First-principles data

compound & symmetry & system & measured & functional & result \\
\hline
LaCo & P63/mmc & - & - & PBEsol & lattice constant a 4.663 Å; lattice constant c 4.564 Å; density 7.645 g/cm³; mean distance to the nearest neighbour 2.603 Å; mean distance from Co to its 2 nearest neighbours 2.282 Å \\
orthorhombic Ti-Al compound TiAl$_2$ & Cmmm & - & a = 3.959, b = 12.094, c = 4.032 Å (diffraction, on the paper's own axes); TiAl2 (I41/amd): density 3.512 g/cm³ (X-ray density) & PBEsol & lattice constant a 3.902 Å; lattice constant b 12.06 Å; lattice constant c 3.970 Å; density 3.622 g/cm³; mean distance to the nearest neighbour 2.711 Å; mean distance from Al to its 12 nearest neighbours 2.802 Å \\
Nb2B3 & Cmcm & - & - & r2SCAN & lattice constant a 3.307 Å; lattice constant b 19.50 Å; lattice constant c 3.126 Å; density 7.192 g/cm³; mean distance to the nearest neighbour 2.049 Å; mean distance from Nb to its 7 nearest neighbours 2.427 Å \\
CuCrTe2 & R-3m & - & - & r2SCAN & lattice constant a 4.049 Å; lattice constant c 23.25 Å; density 5.594 g/cm³; mean distance to the nearest neighbour 2.509 Å; mean distance from Cr to its 6 nearest neighbours 2.749 Å \\
zircon-type yttrium chromate(V) & - & - & a = 7.089, c = 6.281 Å (zircon, 300 K, powder XRD) & r2SCAN & lattice constant a 7.129 Å; lattice constant c 6.260 Å; density 4.278 g/cm³; mean distance to the nearest neighbour 1.805 Å; mean distance from Y to its 8 nearest neighbours 2.364 Å \\
orthorhombic Co-Ni-Cu-Al compound Co$_2$NiCuAl$_4$ & Pmm2 & - & - & PBEsol & lattice constant a 2.833 Å; lattice constant b 4.063 Å; lattice constant c 8.165 Å; density 6.150 g/cm³; mean distance to the nearest neighbour 2.455 Å; mean distance from Al to its 8 nearest neighbours 2.481 Å \\
monoclinic BiTeSe & C2/m & - & - & PBEsol & lattice constant a 15.05 Å; lattice constant b 4.298 Å; lattice constant c 5.837 Å; density 7.344 g/cm³; mean distance to the nearest neighbour 2.821 Å; β of the conventional cell 95.57 ° \\
Co$_2$AsTe$_2$ & - & 2D form, bilayer, 180° twist, Te on top of Co & - & r2SCAN+D3(BJ) & lattice constant a 3.591 Å; mean distance to the nearest neighbour 2.451 Å; height between the outermost atoms 14.08 Å; spacing of the two layers' centres 8.775 Å \\
Ni$_2$AsSe$_2$ & - & 2D form, 2L, θ = 180°, Se atop Se & - & r2SCAN+D3(BJ) & lattice constant a 3.563 Å; mean distance to the nearest neighbour 2.372 Å; height between the outermost atoms 13.10 Å; spacing of the two layers' centres 8.255 Å \\
hexagonal Sr-Ag-Bi compound SrAgBi & P6$_3$mc & - & - & PBEsol & lattice constant a 4.884 Å; density 7.933 g/cm³; mean distance to the nearest neighbour 3.015 Å; mean distance from Ag to its 3 nearest neighbours 2.877 Å \\
Ag2BrI & - & sheet, two layers, turned 180°, I over Br & - & r2SCAN+D3(BJ) & lattice constant a 4.375 Å; mean distance to the nearest neighbour 2.775 Å; height between the outermost atoms 11.95 Å; spacing of the two layers' centres 7.880 Å \\
SrMgSb & I4/mmm & - & - & r2SCAN & lattice constant a 4.609 Å; lattice constant c 16.79 Å; density 4.351 g/cm³; mean distance to the nearest neighbour 3.192 Å; mean distance from Sb to its 9 nearest neighbours 3.256 Å \\